Computed values

crystal & space group & theory & remark & result & experiment \\
\hline
C$_{10}$H$_{12}$Nd$_2$O$_{14}$ & P$\bar{1}$ & r²SCAN+rVV10 & - & electron effective mass m$_e$* at 5° to [1$\bar{1}$$\bar{1}$] 22 m0; electron effective mass m$_e$* at 22° to [111] 37 m0 & - \\
intermetallic Ba$_2$Mg$_{12}$Pt$_7$ & P$\bar{6}$ & r²SCAN & metallic, and in good metals electrons carry most of the heat & B/G ratio 2.63; compressional wave velocity 3.79 km s⁻¹; transverse elastic wave velocity v$_t$ 1.90 km s⁻¹; average sound velocity 2.13 km s⁻¹; Θ$_D$ 232 K; minimum lattice thermal conductivity 0.56 W/(m K) & - \\
Ca2YAl9 & R-3m & r²SCAN & - & occupation n_4d per Y atom 2.2; centre of gravity of the occupied Y 4d states with respect to the Fermi energy -2.06 eV; occupation n_3p per Al atom 2.3; centre of gravity of the occupied Al 3p states with respect to the Fermi energy -3.53 eV & - \\
CsMoP$_2$O$_7$ & P2$_1$/c & r²SCAN+U & - & m*$_h$,b 5.1 m0; hole effective mass m$_h$* at 2° from [100] 8.5 m0; valence-band hole effective mass at an angle of 2° to the reciprocal axis c* 21 m0 & - \\
Ba6Pt2Cu & C2/m & r²SCAN+rVV10 & - & occupation n_5p per Ba atom 6.0; centre of gravity of the occupied Ba 5p states with respect to the Fermi energy -14.31 eV; occupation n_5d per Pt atom 9.5; centre of gravity of the occupied Pt 5d states with respect to the Fermi energy -3.08 eV; occupation n_3d per Cu atom 9.9; centre of gravity of the occupied Cu 3d states with respect to the Fermi energy -3.13 eV & - \\
ZrSe$_2$ (zirconium selenide) & P2$_1$/m & HSE06 & - & calculated energy band gap 1.29 eV & ZrSe2 (P-3m1): band gap = 1.2 eV \\
intermetallic TaRuRh$_2$ & P4/mmm & r²SCAN & - & Ru quadrupolar coupling magnitude 20.9 MHz; highest zero-field quadrupole resonance frequency of the Ru nuclei 6.28 MHz; main component V$_{zz}$ of the EFG tensor at Rh -2.12 ×10²¹ V/m²; EFG asymmetry (Rh) 0.02 & - \\
intermetallic HfFe$_2$Al$_5$ & I4/mmm & r²SCAN & - & average volume of hafnium atoms by Bader partitioning 16.9 Å3; average volume of iron atoms by Bader partitioning 17.6 Å3; average volume of aluminum atoms by Bader partitioning 13.1 Å3 & - \\
Cs2LiAlSb2 & Ibam & r²SCAN+SOC & - & r2SCAN+SOC band gap 1.19 eV & - \\
intermetallic Ba$_2$Au$_4$In$_2$Al & I4/mmm & r²SCAN & - & occupation n_5p per Ba atom 6.0; centre of gravity of the occupied Ba 5p states with respect to the Fermi energy -13.94 eV; occupation n_5d per Au atom 9.7; centre of gravity of the occupied Au 5d states with respect to the Fermi energy -4.70 eV; occupation n_5s per In atom 1.5; centre of gravity of the occupied In 5s states with respect to the Fermi energy -5.28 eV & - \\
intermetallic La$_4$NiAu$_3$ & Pmm2 & r²SCAN & - & calculated E$_g$ (with SOC) 0.00 eV & - \\
infinite-layer SrFeO2 & P4/mmm & r²SCAN+U & - & atomic volume 13.9 Å3/atom & volume = 13.84 Å³/atom (diffraction) \\
C$_{18}$H$_{12}$Br$_2$O$_2$ & P2$_1$ & r²SCAN+rVV10 & - & atomic volume 10.5 Å3/atom & volume = 10.96 Å³/atom (120 K, diffraction) \\
YAgCr$_2$O$_8$ (yttrium silver chromium oxide) & I$\bar{4}$m2 & r²SCAN shifted to the HSE06 gap & - & RI (long-wavelength limit) 2.29; ε$_{inf}$ 5.24; optical constant n at 589 nm 2.46; double refraction at long wavelengths 0.101; double refraction for 589 nm light 0.115; photon energy at which the direct absorption coefficient reaches 1 μm⁻¹ 2.77 eV & - \\
V3Al & Pm-3n & r²SCAN & - & main component V$_{zz}$ of the EFG tensor at V 2.05 ×10²¹ V/m²; EFG asymmetry (V) 0.93; V quadrupolar coupling magnitude 2.58 MHz; highest zero-field quadrupole resonance frequency of the V nuclei 0.501 MHz; main component V$_{zz}$ of the EFG tensor at Al 0.38 ×10²¹ V/m²; EFG asymmetry (Al) 0.00 & - \\
YCo$_6$P$_4$ (yttrium cobalt phosphide) & P$\bar{6}$m2 & r²SCAN & - & calculated energy band gap 0.00 eV & - \\
UCm$_4$O$_{10}$ & I4/m & r²SCAN & - & formation enthalpy with spin-orbit coupling -3.393 eV per atom; density of states at the Fermi level with spin-orbit coupling 0.31 per eV per atom & - \\
Ti$_{10}$VSb$_5$ (titanium vanadium antimonide) & I422 & r²SCAN & - & occupation n_5p per Sb atom 3.8; centre of gravity of the occupied Sb 5p states with respect to the Fermi energy -3.87 eV & - \\
Cu2NpCl6 & P21/c & r²SCAN+rVV10 & - & electron effective mass 21.00 m0 & - \\
Sr$_3$Mn$_2$ScO$_9$ (strontium manganese scandium oxide) & P$\bar{3}$m1 & r²SCAN+U & - & bare intraband plasma frequency ħω_p 1.68 eV; unscreened plasma energy (minimum over polarisation directions) 1.46 eV; lowest plasmon energy 0.94 eV; photon-energy span of the clear window above the plasmon 1.34 eV; solar absorptance at zero transmittance 80 %; visible light transmittance of a 10 nm film 81 % & - \\
SrAl$_4$Se$_7$ (strontium aluminum selenide) & Pmn2$_1$ & r²SCAN+rVV10 & - & calculated min. direct gap 3.08 eV & - \\
NiGa$_2$O$_4$ (nickel gallium oxide) & Cm & r²SCAN+U & - & atomic volume 10.1 Å3/atom & - \\
RbK2LiPb4 & Cmcm & r²SCAN & - & n-type DOS effective mass 0.48 m0; N$_C$ (300 K) 8.2e+18 per cm³; energy difference between the first and second conduction bands 0.05 eV; effective mass of holes 0.19 m0; m*$_{DOS}$,h 0.89 m0; effective density of states in the valence band at 300 K 2.1e+19 per cm³ & - \\
HfIr6Al5 & Immm & r²SCAN & - & average volume of hafnium atoms by Bader partitioning 10.9 Å3; average volume of iridium atoms by Bader partitioning 22.8 Å3; average volume of aluminum atoms by Bader partitioning 4.5 Å3 & - \\
Ba$_2$SrS$_3$ (barium strontium sulfide) & P$\bar{3}$m1 & HSE06 & - & calculated energy band gap 3.15 eV & - \\
CsCaMnCl$_6$ (cesium calcium manganese chloride) & C2 & r²SCAN+U+rVV10 & - & atomic volume 32.5 Å3/atom & - \\
Na$_2$Ca$_3$PbO$_6$ (sodium calcium lead oxide) & C2/m & r²SCAN shifted to the HSE06 gap & - & index of refraction for b-polarized light (589 nm) 2.00; index of refraction for 589 nm light polarized perpendicular to the bc-plane 2.01; refractive index along the c axis at 589 nm 2.05 & - \\
AgPH$_2$Se$_2$ & C2/m & r²SCAN+rVV10 & - & average volume of silver atoms by Bader partitioning 22.3 Å3; average volume of phosphorus atoms by Bader partitioning 12.3 Å3; average volume of hydrogen atoms by Bader partitioning 9.2 Å3; average volume of selenium atoms by Bader partitioning 29.2 Å3 & - \\
intermetallic Sc$_2$Ni$_3$Pd$_3$ & Pmmm & r²SCAN & - & site-projected magnetic moment of Sc -0.07 Bohr magnetons & - \\
intermetallic SrScPt$_2$ & R$\bar{3}$m & r²SCAN & - & interband imaginary permittivity ε″ at 0.5 eV 31; interband imaginary permittivity ε″ at 0.75 eV 27; interband imaginary permittivity ε″ at 1 eV 24; interband imaginary permittivity ε″ at 1.25 eV 17; interband imaginary permittivity ε″ at 1.5 eV 23; interband imaginary permittivity ε″ at 2 eV 20 & - \\
CaMnRuGe$_2$ (calcium manganese ruthenium germanide) & I$\bar{4}$m2 & r²SCAN & - & site-projected magnetic moment of Ca -0.05 Bohr magnetons; site-projected magnetic moment of Mn 3.37 Bohr magnetons; site-projected magnetic moment of Ru -0.08 Bohr magnetons; site-projected magnetic moment of Ge -0.08 Bohr magnetons & - \\
Pd3AgB & Amm2 & r²SCAN & - & reflectance at a wavelength of 450 nm 48 %; reflectance at a wavelength of 550 nm 53 %; reflectance at a wavelength of 633 nm 57 %; reflectance at a wavelength of 650 nm 58 % & - \\